Computed values

Task: estimate the r2SCAN linear response, mean field result for CaCr3O4 [Pm-3n] (transition: Néel).
Answer: mean-field T_N from linear-response exchange constants 836 K

Q: What does r2SCAN give for CsFeF6 [R-3]?
A: The ρ_calc is 3.78 g cm⁻³, the decomposition energy (negative if stable) is -132 meV atom⁻¹ and the atomization energy per atom is 3.73 eV/atom.

Task: estimate the r2SCAN result for CoNiB2 [Pmc21].
Answer: enthalpy of formation -0.3 eV/atom

Q: What does r2SCAN+rVV10 give for La3SnSe3 [P4/nmm]?
A: The enthalpy of formation is -2.0 eV/atom.

Task: estimate the PBE result for cubic TiS2.
Answer: volume 20 Å³ per atom
In experiments on TiS2 (C2/m), the volume is 39.12 Å³/atom (diffraction).

Task: estimate the r2SCAN result for Zn2Al2TaN5 [Cmc2_1].
Answer: enthalpy of formation -1.0 eV/atom

Q: What does r2SCAN give for Nb7Ni6 [R-3m]?
A: The maximum local magnetic moment is 0.19 Bohr magnetons, the magnetization is 0.08 T, the absolute value of the spin polarization at E_F is 20 % and the E(lowest non-FM order) − E(FM) is 1 meV per magnetic atom.

Task: estimate the PBE result for K2PtO3 [C2/m].
Answer: volume 15 Å³ per atom

Q: What does PBE give for Rb4GeSe4 [P4_2/nmc]?
A: The magnetization M is 0.0 μB/atom.

Task: estimate the r2SCAN result for WRe2 [P6_3/mmc] (without spin polarization).
Answer: ρ_calc 19.74 g cm⁻³, atomization energy per atom 7.49 eV/atom and electronic density of states at the Fermi level N(E_F) 0.85 per eV per atom

Q: What does r2SCAN+U give for Mo3O5 [C2/c]?
A: The magnetization M is 0.0 μB/atom.

Q: What does r2SCAN+D4 give for WO3 [P2_12_12_1]?
A: The enthalpy of formation is -2.3 eV/atom.
In experiments on WO3 (P21/c), the formation enthalpy is -201.45 kcal/mol (298 K, yellow form).

Task: estimate the r2SCAN result for Cs2CaTa2O7 [Imm2].
Answer: volume 16 Å³ per atom

Q: What does r2SCAN give for double perovskite La2MgMnO6?
A: The enthalpy of formation is -3.2 eV/atom.

Q: What does r2SCAN+rVV10 give for Ti2ClF7 [Cm]?
A: The bulk elastic modulus is 27 GPa.

Task: estimate the r2SCAN result for HgCd2O3 [C2].
Answer: ρ_calc 9.27 g cm⁻³, decomposition energy (negative if stable) 22 meV atom⁻¹ and atomization energy per atom 2.82 eV/atom

Q: What does r2SCAN+rVV10 give for CaCdSb2 [P2_1/m]?
A: The volume is 27 Å³ per atom.

Task: estimate the r2SCAN result for Mn6ZnGaC2 [Fm-3m].
Answer: magnetization M 0.0 μB/atom

Q: What does HSEsol give for Rb2AuGaCl6 [Fm-3m]?
A: The calculated min. direct gap is 0.55 eV, the ρ_calc is 4.25 g cm⁻³ and the decomposition energy (negative if stable) is 136 meV atom⁻¹.

Q: What does PBE give for Ba2ZrSnO6 [Fm-3m]?
A: The volume is 15 Å³ per atom.

Task: estimate the r2SCAN result for Gd2Yb5O8 [Cmmm].
Answer: magnetization M 0.0 μB/atom

Task: estimate the r2SCAN+U result for NaVMo2O8 [P2].
Answer: ρ_calc 4.79 g cm⁻³ and decomposition energy (negative if stable) 36 meV atom⁻¹

Q: What does r2SCAN give for RhBC3N3 [Imma] (without spin polarization)?
A: The enthalpy of formation is 0.1 eV/atom.

Q: What does r2SCAN give for Cs2InSbBr6 [Fm-3m]?
A: The volume is 40 Å³ per atom.

Q: What does band alignment (HSE06, as a correction to r2SCAN) give for a Cs2NiO2(001) slab [I4/mmm] (against: water)?
A: The height of the HSE06 conduction band edge above the water reduction level at pH 7 is 4.02 eV, the band-edge overpotential for oxygen evolution χ(O₂) at pH 7 (HSE06) is -1.04 eV and the limiting driving force for water splitting at pH 7 (HSE06) is -1.04 eV.

Q: What does r2SCAN give for Ir3O7 [Immm]?
A: The volume is 12 Å³ per atom.

Task: estimate the r2SCAN result for HoH2 [Fm-3m].
Answer: enthalpy of formation -0.8 eV/atom
In experiments on it, the formation enthalpy is -226 kJ/mol.

Task: estimate the r2SCAN result for LiCaNiF6 [C2/c].
Answer: enthalpy of formation -3.0 eV/atom

Task: estimate the r2SCAN result for BaV2H6 [P6/mmm].
Answer: ρ_calc 4.16 g cm⁻³, atomization energy per atom 3.17 eV/atom and electronic density of states at the Fermi level N(E_F) 0.09 per eV per atom

Q: What does r2SCAN give for Li3Ba2NbN4 [C2/c]?
A: The ρ_calc is 4.79 g cm⁻³ and the atomization energy per atom is 4.43 eV/atom.

Q: What does r2SCAN give for KTaSe3 [P2_1/c]?
A: The magnetization M is 0.0 μB/atom.

Q: What does PBE give for Na3TaS4 [R3c]?
A: The enthalpy of formation is -1.1 eV/atom.